Simulation summary

Ge₇Si₃ (space group Cm, No. 8), neutral Ge-site vacancy (V_Ge) (site 1 of 4), 30-atom cell
functional: LDA
calculated gap between filled and empty levels: 0.000 eV

NbSi₃C₄ (space group P3m1, No. 156)
functional: LAK
formation energy: -0.09 eV/atom

In₃Sb₃SeTe₄S₄ (space group Cm, No. 8)
functional: MS2
remark: doubtful: it includes the strain energy of another functional's geometry
formation energy: -0.29 eV/atom

MoSn₂ (space group P6₂22, No. 180)
functional: LDA
volume: 18.7 Å³/atom

Ba₄Sr (space group I4/m, No. 87), (100) surface plane, 5.4 Å film
functional: PBEsol
surface energy: 0.39 J/m2

Ba2PCl (space group R-3m), S substituting for Cl, 1 in 7
functional: PBE0
calculated gap between filled and empty levels: 1.671 eV
net spin moment of the cell: 1 μB
largest spin moment on one atom: 0.102 μB

Ga₃AlAs₄ (space group Cm, No. 8), (010) surface plane, 9.9 Å film
functional: PBE
remark: doubtful: it includes the strain energy of another functional's geometry
surface energy: 0.54 J/m2

wurtzite ZnSe (space group P63mc), (10-10) surface, 10.4 Å film
functional: r²SCAN
calculated band gap: 2.23 eV
measured: bulk ZnSe (P63mc): band gap = 2.87 eV (single crystal, 15 K, optical transmission)

rock salt lithium chloride (space group Fm-3m, No. 225), (110) surface plane, 7.2 Å film
functional: PBE
ionization potential: 6.87 eV

3C-SiC (space group F-43m)
functional: PBE+D3
remark: doubtful: it includes the strain energy of another functional's geometry
formation energy: -0.29 eV/atom
measured: formation enthalpy = -62.7 kJ/mol (3C, 298 K)

Ge₃C (space group P-6m2, No. 187), (11-20) surface plane, 7.3 Å film
functional: PBE+D3(BJ)
remark: doubtful: it includes the strain energy of another functional's geometry
surface energy: 0.22 J/m2

TaMoSe₃Te (space group P3m1, No. 156), Nb substitutional on Mo (Nb_Mo), 1 in 4
functional: r²SCAN
remark: doubtful
density of states within about 0.4 eV of the Fermi level: 0.538 states/eV per atom